| crystal | symmetry | system | theory | remark | result | measured |
|---|---|---|---|---|---|---|
| CuBi | P63/mmc | - | PBE | - | atomic volume 22.0 Å^3/atom | - |
| monoclinic rubidium tantalate | - | - | LDA | - | calculated smallest valence-to-conduction band gap at the same k-point 3.623 eV | - |
| Pb₃ZrTi₂O₉ | Pmm2 | - | SevenNet-l3i5 (machine-learned potential) | doubtful: it relaxed to a cell whose proportions differ from the given one's by over 8% | atomic volume 14.5 Å^3/atom | - |
| ordered MoS₀.₅Te₁.₅ | P3̄m1 | - | LDA | - | atomic volume 21.8 Å^3/atom | - |
| CdZn3O4 | P3m1 | - | HSE06 | - | calculated smallest valence-to-conduction band gap at the same k-point 1.692 eV | CdZn3O4 (alloy, P63mc): band gap = 2.46 eV (film, near-band-edge luminescence) |
| AlGa₂N₃ | Imm2 | +0.5% (001) biaxial strain | rev-vdW-DF2 | - | atomic volume 11.3 Å^3/atom | - |
| cuprite (copper(I) oxide) | - | uniaxially strained by +3% along [110] | MACE-MPA-0 (machine-learned potential) | without LO-TO splitting | highest optical phonon frequency at Γ 596 1/cm | unstrained Cu2O (cuprite, Pn-3m): highest zone-centre phonon = 605 cm⁻¹ (single crystal, infrared reflectance with Kramers-Kronig transformation) |
| Zn2SnGeO6 | R3 | - | HSE06@PBE | - | calculated smallest valence-to-conduction band gap at the same k-point 3.507 eV | - |
| AlPt | P2₁3 | cell parameters taken from MgPt | LAK | doubtful | density of states N(E) averaged over approximately EF ± 0.2 eV 0.197 states/eV per atom | - |
| GeBi₂STe₃ | - | 2D form, uniaxial strain εyy = +4.5%, y in-plane and ⊥ shortest lattice vector | LDA | doubtful | electron affinity 5.50 eV | - |
| WPCl | P-6m2 | - | LDA | doubtful: it includes the strain energy of another functional's geometry | ΔEf -0.14 eV/atom | - |
| YZrCo₄ | F4̄3m | at a pressure of 15 GPa | PBEsol | - | density of states N(E) averaged over approximately EF ± 0.2 eV 0.988 states/eV per atom | - |
| W2MoN3 | P3m1 | +1% biaxial strain in the (0001) plane | r2SCAN+rVV10 | - | density of states N(E) averaged over approximately EF ± 0.4 eV 0.680 states/eV per atom | - |
| In2PI | P-6m2 | - | rev-vdW-DF2 | - | lattice constant a 4.213 angstrom; lattice constant c 19.85 angstrom; D_calc 4.218 g/cm³; ⟨dNN⟩ 2.819 angstrom; shortest I nearest-neighbour distance 3.138 angstrom; longest I bond length in the first coordination shell 3.138 angstrom | - |
| ordered Ta₀.₅Nb₀.₅C | P4/mmm | at a pressure of 2.5 GPa | PBEsol | - | density of states N(E) averaged over approximately EF ± 0.2 eV 0.329 states/eV per atom; average band velocity magnitude at EF 8.713 10⁵ m/s | - |
| Ga3AlO6 | Cm | -2% uniaxial strain along [010] | PBEsol | - | atomic volume 10.3 Å^3/atom | - |
| ordered ZnS₀.₆Se₀.₄ | R3m | uniaxially strained by +1.2% along [11̄00] | Stillinger-Weber (force field) | - | strain energy Es 0.788 meV atom⁻¹; uniaxial stress (tension positive) 1.008 GPa | - |
| beta-silicon nitride | - | uniaxially strained by +3% along [0001] | PBEsol | - | atomic volume 10.7 Å^3/atom | unstrained Si3N4 (P63/m): volume = 10.39 Å³/atom (150 K, diffraction) |
| Ta₃GeSi₅ | Cm | cell parameters taken from W₃GeSi₅ | AM05 | - | density of states N(E) averaged over approximately EF ± 0.2 eV 0.264 states/eV per atom | - |
| PtTiSi | F4̄3m | - | PBEsol | - | D_calc 9.295 g/cm³; ⟨dNN⟩ 2.505 angstrom; lattice constant a 5.786 angstrom; average distance from the Ti site to its 4 nearest neighbors 2.505 angstrom | - |
| ordered Ga₀.₅Al₀.₅P | P3m1 | - | PET-OMat-S (machine-learned potential) | - | ΔEf -0.52 eV/atom | - |
| Li₄MgCr₃O₈ | R3̄m | - | r2SCAN | - | magnetic moment per atom 0.50 μB per atom | - |
| L10 iron platinum | P4/mmm | - | LDA | - | magnetic moment per atom 1.63 μB per atom | net moment = 1.7 μB/atom |
| Pt₅Co₄Pd | P4/m | - | MACE-MPA-0 (machine-learned potential) | without LO-TO splitting | highest optical phonon frequency at Γ 212 1/cm | - |
| Ca₃Cd₃Sb₄ | P4̄2m | at a pressure of 6 GPa | PBEsol | - | atomic volume 29.4 Å^3/atom | - |
| BPO4 | P21 | at 15 GPa | GLLB-SC | - | calculated smallest valence-to-conduction band gap at the same k-point 11.51 eV | - |
| boron antimonide (BSb) | - | 2D form, ε_biax = +1.2% in plane | HSE06 | - | VBM depth below vacuum 4.79 eV | - |
| zirconium(IV) sulfide (ZrS₂) | - | 2D form, cell parameters taken from ZrSe₂ | rSCAN | - | VBM depth below vacuum 7.09 eV | - |
| ordered Ge₀.₅Si₀.₅C | P4̄m2 | -2.25% (001) biaxial strain | PBE | - | strain component in the direction normal to (001) 1.473 % | - |
| cubic Laves phase Au₂Pb | - | -1.6% (001) biaxial strain | r2SCAN | - | lowest optical-branch frequency at the BZ center (negative for an imaginary mode) -27.52 1/cm | - |
| ordered Pb₃ZnS₁.₅Se₂.₅ | Pm | cell parameters taken from Pb₆Cd₂S₃Se₅ | r2SCAN | - | calculated band-gap energy 0.86 eV | - |
| Mg₂TlInI₈ | Cmmm | - | PBEsol | - | ΔEf -0.88 eV/atom | - |